Within revPBE, scandium mononitride (Fm-3m, #225) (in the TiN lattice) is found to have a Voigt-Reuss-Hill Poisson ratio ν_VRH of 0.252, an aggregate compressional wave velocity VP of 11.67 km/s, a vt (polycrystal) of 6.726 km/s and a Debye temperature from elastic constants of 1041 K. Experiment gives unstrained ScN (Fm-3m) a Debye temperature of 721 K.

Within GGA-PBEsol, Ca2H6Ru (Fm-3m, #225) is found to have a Voigt-Reuss-Hill Poisson ratio ν_VRH of 0.211, an aggregate compressional wave velocity VP of 5.906 km/s, a vt (polycrystal) of 3.573 km/s and a Debye temperature from elastic constants of 545.1 K.

Within GGA-PBEsol, fluorite titania is found to have a Voigt-Reuss-Hill Poisson ratio ν_VRH of 0.354. In experiments on TiO2 (phase not stated), the Poisson's ratio is 0.268 (single crystal).

Within r²SCAN, vacancy-ordered double perovskite cesium tin(IV) chloride is found to have a Voigt-Reuss-Hill Poisson ratio ν_VRH of 0.270, an aggregate compressional wave velocity VP of 2.435 km/s, a vt (polycrystal) of 1.366 km/s and a Debye temperature from elastic constants of 142.8 K.

Within r2SCAN+D3(BJ), aluminum antimonide is found to have a Voigt-Reuss-Hill Poisson ratio ν_VRH of 0.263, an empirical-model Hv of 4.925 GPa, an aggregate compressional wave velocity VP of 4.888 km/s, a vt (polycrystal) of 2.774 km/s and a Debye temperature from elastic constants of 298.4 K. In the lab, AlSb (F-43m) shows a Poisson's ratio of 0.268 (isotropic average of measured elastic constants), a microindentation hardness of 400 kgf/mm² (zinc blende, 20 g load, PMT-3 microhardness tester), a longitudinal speed of sound of 4.91 km/s, a transverse speed of sound of 2.84 km/s and a Debye temperature of 292 K.

lanthanum hexaboride (Pm-3m, #221) was studied in r²SCAN, where its Voigt-Reuss-Hill Poisson ratio ν_VRH equals 0.191, its aggregate compressional wave velocity VP equals 8.806 km/s, its vt (polycrystal) equals 5.440 km/s and its Debye temperature from elastic constants equals 823.0 K. Experiment gives it a Poisson's ratio of 0.2 and a Debye temperature of 404 K (298 K, from elastic constants).

Within GGA-PBE, lithium fluoroborate (P-43m, #215) is found to have a Voigt-Reuss-Hill Poisson ratio ν_VRH of 0.312, an aggregate compressional wave velocity VP of 4.911 km/s, a vt (polycrystal) of 2.566 km/s and a Debye temperature from elastic constants of 391.9 K.

rock-salt titanium monocarbide was studied in GGA-PBEsol, where its Voigt-Reuss-Hill Poisson ratio ν_VRH equals 0.214, its aggregate compressional wave velocity VP equals 10.15 km/s, its vt (polycrystal) equals 6.124 km/s and its Debye temperature from elastic constants equals 938.8 K. In the lab, it shows a Poisson's ratio of 0.19 (ceramic, 298 K, hot-pressed, pulse echo overlap), a longitudinal speed of sound of 10.09 km/s (ceramic, 96% dense, pulse-echo ultrasonic), a transverse speed of sound of 6.1 km/s (ceramic, 96% dense, pulse-echo ultrasonic) and a Debye temperature of 940 K (from elastic constants, per gram-atom of alloy).

Within GGA-PBEsol, H6Na2Pt (Fm-3m, #225) is found to have a Voigt-Reuss-Hill Poisson ratio ν_VRH of 0.228, an aggregate compressional wave velocity VP of 3.299 km/s, a vt (polycrystal) of 1.958 km/s and a Debye temperature from elastic constants of 294.2 K.

Within GGA-PBE, iridium triantimonide skutterudite (in the CoSb3 lattice) is found to have a Voigt-Reuss-Hill Poisson ratio ν_VRH of 0.303, an aggregate compressional wave velocity VP of 4.964 km/s, a vt (polycrystal) of 2.640 km/s and a Debye temperature from elastic constants of 306.0 K. Measurements on unstrained IrSb3 (skutterudite, Im-3) find a longitudinal speed of sound of 4675 m/s (298 K, ultrasonic), a transverse speed of sound of 2717 m/s (298 K, ultrasonic) and a Debye temperature of 303 K.

cadmium telluride was studied in GGA-PBEsol, where its Voigt-Reuss-Hill Poisson ratio ν_VRH equals 0.348, its aggregate compressional wave velocity VP equals 3.230 km/s, its vt (polycrystal) equals 1.559 km/s and its Debye temperature from elastic constants equals 160.4 K. Experiment gives CdTe (F-43m) a Poisson's ratio of 0.4, a longitudinal speed of sound of 3.08 km/s, a transverse speed of sound of 1.7 km/s (zincblende, 300 K) and a Debye temperature of 164 K (sphalerite, 0 K).

Within GGA-PBE, titanium orthosilicate (F-43m, #216) (in the ZrSiO4 lattice) is found to have a Voigt-Reuss-Hill Poisson ratio ν_VRH of 0.280, an aggregate compressional wave velocity VP of 7.964 km/s, a vt (polycrystal) of 4.402 km/s and a Debye temperature from elastic constants of 507.2 K.